{"formula": "MnFePd3Ni3", "sg": "Amm2", "xc": "MACE-MPA-0 (machine-learned potential)", "B0 [GPa]": 166}
{"formula": "Cs2NaBiF6", "sg": "P4/mmm", "xc": "PET-MAD-S 1.6 (machine-learned potential)", "B0 [GPa]": 36}
{"formula": "Pb2SnTiO6", "sg": "P4/mmm", "xc": "MACE-MPA-0 (machine-learned potential)", "B0 [GPa]": 161}
{"formula": "CrB-type ThPt", "xc": "DFT-PBEsol", "B0 [GPa]": 136}
{"formula": "FeS2", "sg": "Pnnm", "case": "on the lattice of FeSe2", "observed": "unstrained FeS2 (pyrite, Pa-3): bulk modulus = 148 GPa (298 K, Drickamer press XRD compression)", "xc": "PET-OMAD-S (machine-learned potential)", "B0 [GPa]": 61}
{"formula": "K", "sg": "Im-3m", "observed": "bulk modulus = 3.2 GPa (300 K)", "xc": "PW91", "B0 [GPa]": 4}
{"formula": "Mn3Co6In2Sb", "sg": "P-3m1", "xc": "PET-OMat-S (machine-learned potential)", "B0 [GPa]": 155}
{"formula": "L12 NbCo3", "xc": "MACE-MPA-0 (machine-learned potential)", "B0 [GPa]": 235}
{"formula": "ordered InSb0.75As0.25", "sg": "P-43m", "xc": "DFT-PBE", "B0 [GPa]": 39}
{"formula": "Ba2SbF", "sg": "P4/mmm", "xc": "RPBE", "B0 [GPa]": 34}
{"formula": "K2TaBiO6", "sg": "P4/mmm", "xc": "PET-MAD-S 1.6 (machine-learned potential)", "B0 [GPa]": 144}
{"formula": "CoPd2NiGe4", "sg": "Pm", "xc": "SevenNet-0 (machine-learned potential)", "remark": "doubtful: it relaxed to a cell whose proportions differ from the given one's by over 8%", "B0 [GPa]": 96}
{"formula": "cubic BaF2", "sg": "Fm-3m", "observed": "bulk modulus = 56.9 GPa (fluorite, ultrasonics)", "xc": "DFT-PBEsol", "B0 [GPa]": 63}
{"formula": "TiMo", "sg": "Pm-3m", "xc": "DFT-r2SCAN", "B0 [GPa]": 180}
{"formula": "Ti4Nb4C5", "sg": "Cm", "xc": "PET-OMat-S (machine-learned potential)", "B0 [GPa]": 192}
{"formula": "tetragonal GeS2", "sg": "I-42d", "observed": "GeS2 (amorphous): bulk modulus = 13.5 GPa", "xc": "PBE+D3(BJ)", "B0 [GPa]": 25}